DFT results

At the rigid-ion Morse (force field) level, the (110) ordered Mg₀.₇₅Zn₀.₂₅O surface [P4/mmm] (film thickness 6.4 Å) shows a surface energy of 1.08 J/m².
According to SevenNet-l3i5 (machine-learned potential), the (100) Ge1 Ir1 Pd1 surface [P4/nmm] (film thickness 5.7 Å) has a surface energy of 1.27 J/m².
At the DFT (PBEsol) level, Al_{Zn} in B2 LaZn (1 out of 16) shows a substitution energy of -0.13 eV.
According to DFT (PBEsol), the (100) Co1 Si2 Ti1 Zr1 surface [I4̄m2] (film thickness 3.8 Å) has a mean distance to the nearest neighbour of 2.410 Å, a distance between the film's outermost nuclei of 3.252 Å and a shortest distance between two atoms of 2.286 Å.
At the r2SCAN+rVV10 level, Bi2 S3 Sb2 Se2 Te1 [Pm] shows a mean electron effective mass of 0.17 electron masses.
At the DFT (r2SCAN) level, the (110) face of carobbiite (KF) (film thickness 9.4 Å) shows an electron affinity of 0.42 eV.
At the DFT (PBEsol) level, ZrSiO4 [I-4m2] shows a volume of 11.4 Å³ per atom. Experiment gives ZrSiO4 (I41/amd) a volume of 10.94 Å³/atom (diffraction).
According to DFT (r2SCAN), Co_{Pt} in Ni1 Pt1 Si2 [P4mm] (1 out of 8) has a density of states within about 0.4 eV of the Fermi level of 0.224 states/eV per atom.
At the DFT (PBEsol) level, As1 B1 P1 Tl1 [R3m] shows a density of states within about 0.4 eV of the Fermi level of 0.173 states/eV per atom.
According to DFT (PBEsol), the (100) B1 Co1 Re1 surface [Pnma] (film thickness 8.3 Å) has a surface energy of 3.81 J/m².
According to PET-OMat-S (machine-learned potential), ilmenite NaNbO₃ has a volume of 13.5 Å³ per atom. When it is measured, the volume is 12.83 Å³/atom (diffraction).
At the HSE06@PBE level, Al3P2As [P3m1] shows a calculated band gap of 2.04 eV.
At the DFT (PBE) level, Cl_{Te} (2-fold site) in Cd1 Hg2 Te3 [C2] (16.7% Cl-doped) shows a lattice constant a of 7.849 Å, a lattice constant b of 4.923 Å, a lattice constant c of 10.45 Å, a mean distance from the doped site to its 2 nearest neighbours of 2.695 Å and a change in volume per atom of -1.735 %.
At the SevenNet-0 (machine-learned potential) level, Ga_{Al} in Al1 Sc2 [P6₃/mmc] (1 out of 12) shows a substitution energy of -0.47 eV.
At the DFT (PBEsol) level, the (001) Al4 Ni3 surface [C2/m] (film thickness 9.1 Å) (remark: doubtful: it includes the strain energy of another functional's geometry) shows a surface energy of 1.62 J/m².
At the DFT (PBEsol) level, Oᵢ⁰ in Cl1 I2 K3 [C2/m] (biaxial ε∥ = +2.4%, (112̄0) plane in the ordered lattice's basis, cell size 24 atoms) shows a calculated widest gap near the Fermi level of 2.200 eV and a calculated gap between filled and empty levels of 2.200 eV.
According to MACE-MPA-0 (machine-learned potential), ordered Cd₀.₈Zn₀.₂Te [Imm2] has a lowest optical phonon at the zone centre (negative if imaginary) of 28.80 cm⁻¹.
At the DFT (r2SCAN) level, P_{Al}⁰ (4-fold site) in Al2 N1 P1 [R3m] (28 atoms per supercell) shows a largest shift of a host atom of 0.204 Å.
At the DFT (r2SCAN) level, a (110)-oriented slab of S1 Sc1 (around 9 Å in thickness) shows a density of states within about 0.2 eV of the Fermi level of 0.696 states/eV per atom.
According to DFT (PBE), ordered Sn₀.₅Ge₀.₅O₂ [Pmn2₁] has a density of 6.335 g/cm³, a mean distance to the nearest neighbour of 1.963 Å, a lattice constant a of 3.093 Å, a lattice constant b of 9.339 Å, a lattice constant c of 4.634 Å and a mean distance from Ge to its 6 nearest neighbours of 1.949 Å.
At the DFT (PBEsol) level, Ge1 Pd1 Pt3 Si3 [Pm] shows a density of states within about 0.4 eV of the Fermi level of 0.267 states/eV per atom.
According to HSEsol, In3GaSe4 [Pm] has a calculated band gap of 0.99 eV.
According to MACE-MPA-0 (machine-learned potential), Hg_{Mn}⁰ in CsCl-type MnHg (32-atom host supercell, Mn-rich regime) has a formation energy of -0.29 eV.
At the DFT (PBEsol) level, Va_{Nb}⁰ in ferroelectric LiNbO₃ (40 atoms per supercell) shows a mean outward shift of the defect site's first shell of neighbours of 0.311 Å and a largest shift of a host atom of 0.639 Å.
According to RPBE, a neutral P vacancy (site 2 of 6) in InAl5P6 [P3m1] (48-atom cell) (remark: doubtful: the moment doesn't fit the electron count, so bands are partly filled on this k-mesh) has a net spin moment of the cell of 0.556 μB and a largest spin moment on one atom of 0.036 μB.
According to PET-OMAD-S (machine-learned potential), the (100) surface of BiCuSeO [P4/nmm] (5.8 Å film) has a surface energy of 0.61 J/m².
According to DFT (PBEsol), Al1 In2 N12 Sc9 [C2/m] has a mean distance from In to its 6 nearest neighbours of 2.283 Å and a mean distance from Al to its 6 nearest neighbours of 2.143 Å.
According to vdW-DF, a nanosheet of Nb1 S2 [P3̄m1] (2L) has a cleavage energy of 0.38 J/m².
At the DFT (PBEsol) level, Tiᵢ⁰ in Ba2 O6 Sn1 Ti1 [Amm2] (30 atoms per supercell) (remark: doubtful) shows a calculated widest gap near the Fermi level of 0.576 eV.
At the DFT (PBEsol) level, Pt_{Sb}⁰ in C1b MnPtSb (24-atom supercell, referenced to the pure elements) shows a formation energy of 1.71 eV.
According to hybrid DFT (HSE06), ordered In₀.₇₅Ga₀.₂₅N [R3m] has a calculated band gap of 0.82 eV.
According to RPBE, Ni3 Sn1 [P6₃/mmc] (remark: doubtful) has a density of states within about 0.2 eV of the Fermi level of 0.582 states/eV per atom.